When rhombohedral BiAlO3 in R3c (-1% biaxial strain in the (0001) plane) is calculated with PBE0@PBE, the calculated smallest direct gap is 4.973 eV.
We ran RPBE on trigonal TaSi3C2Ge2 in P3m1, no. 156 and found that its density of states within about 0.2 eV of the Fermi level is 0.363 states/eV per atom.
When AgLi3H8N4 in I-4 (+1.5% biaxial strain in the (001) plane) is calculated with AM05 (remark: doubtful), the hole mass (harmonic mean over directions) is 2.551 m_e.
When marcasite FeS2 ((001) plane strained biaxially by -1.5%) is calculated with GGA-PBE, the volume is 13 Å³/atom. In experiments on unstrained FeS2 (Pnnm), the volume is 13.61 Å³/atom (diffraction).